First-principles data

Crystal, Space group, Case, Functional, Remark, Result, measured
AuCoAs₂, "P-3m1, #164", "neutral gold on the cobalt site (AuCo), 36-atom cell, chemical potentials of the pure elements", PET-OMat-S (machine-learned potential), -, defect formation energy 1.38 eV, -
HfZrS₄, "Imma, #74", -, PBE, -, energy of formation -1.56 eV per atom, -
Fe₃Ni₂₀B₆, "Fm-3m, #225", "platinum atom occupying a nickel lattice site (PtNi) (3-fold site), substituted fraction x = 1/20", PBEsol, "doubtful: the average over energy may be far from the value at the Fermi level itself, and can even change the other way", density of states within about 0.4 eV of the Fermi level 0.781 states/eV per atom; spin polarisation near the Fermi level -25.96 %, -
HfN, "P6₃/mmc, #194", "(10-10) face, 8.2 Å thick film", PBE, -, mean distance to the nearest neighbour 2.220 Å; distance between the film's outermost nuclei 6.843 Å; shortest distance between two atoms 2.184 Å, -
InGaO₃, "R-3, #148", "(0001) face, 4.7 Å thick film", PBEsol, -, calculated band gap 1.32 eV, "bulk InGaO3 (β-Ga2O3 type, C2/m): band gap = 3.3 eV (approximate)"
BN, "Fmm2, #42", "free-standing 2D crystal, thickness 1 layer", rev-vdW-DF2, -, mean distance to the nearest neighbour 1.450 Å; height between the outermost atoms 0.000 Å; lattice constant a 2.511 Å, -
GeSi2C2Sn, Imm2, "(100) surface, 4.7 Å film", PET-OMat-S (machine-learned potential), -, surface energy 1.52 J/m², -
Hf₂S₂TeSe, "P3m1, #156", "neutral selenium on the tellurium site (SeTe) (site 1 of 2), 36-atom cell, chemical potentials of the pure elements", LDA, doubtful: it includes the strain energy of another functional's geometry, defect formation energy -0.74 eV, -
AlIn₅As₆, "Cm, #8", -, PBEsol, -, volume 27.3 Å³ per atom, -
lautite (CuAsS), Pnma, "(100) surface, 5.6 Å film", LDA, -, ionization potential 4.82 eV, -
Mn4Al11, P-1, -, r2SCAN, "doubtful: the moment doesn't fit the electron count, so bands are partly filled on this k-mesh", largest spin moment on one atom 2.668 μB, -
TiTaRu₄Al₂, "R-3m, #166", "(11-20) face, 4.3 Å thick film", PBEsol, doubtful, density of states within about 0.2 eV of the Fermi level 1.043 states/eV per atom, -
InGaSbAs, R3m, "Sn substituting for In, 1 in 7", r2SCAN, doubtful, substitution energy 0.68 eV, -
HfZr₂N₃, "P2₁/m, #11", "neutral nitrogen-site vacancy (VN) (next to 2 Hf and 4 Zr), 24-atom cell, chemical potentials of the pure elements", PBEsol, -, defect formation energy 3.57 eV, -
In₅PAs₄, "I-4, #82", "(100) face, 14.3 Å thick film", PBEsol, -, mean distance to the nearest neighbour 2.603 Å; distance between the film's outermost nuclei 13.49 Å; shortest distance between two atoms 2.519 Å, -
YIn₃O₆, "Pc, #7", -, r2SCAN, -, calculated band gap 2.45 eV, -
FeB-type ZrSi, -, -, PET-OMAD-S (machine-learned potential), -, volume 17.3 Å³ per atom, volume = 17.41 Å³/atom (diffraction)
PbSe, "Cmcm, #63", -, PBEsol, doubtful: it includes the strain energy of another functional's geometry, energy of formation -0.49 eV per atom, "PbSe (clausthalite, Fm-3m): formation enthalpy = -103.2 kJ/mol, or -0.53472 eV/atom (298 K)"
MgAl₃, "Cmmm, #65", -, r2SCAN, -, density of states within about 0.4 eV of the Fermi level 0.326 states/eV per atom, -
MgCu2O3, Pmmn, -, PBE, doubtful, net moment 0.05 μB per atom, -
CoSi₂, "I4/mmm, #139", "neutral cobalt self-interstitial (Coᵢ), -1.2% biaxial (001) strain, 24-atom supercell, Si-rich conditions", SCAN, doubtful: it includes the strain energy of another functional's geometry, defect formation energy 0.61 eV, -
Pt₄SeS₃Te₄, -, free-standing 2D crystal, PBEsol, doubtful, ionization potential 6.07 eV, -
B2 IrAl, Pm-3m, "(110) surface, 6.3 Å film", PBE, -, work function 5.01 eV, -
ZrNb₃, "Cmmm, #65", -, MACE-MPA-0 (machine-learned potential), -, volume 19.3 Å³ per atom, -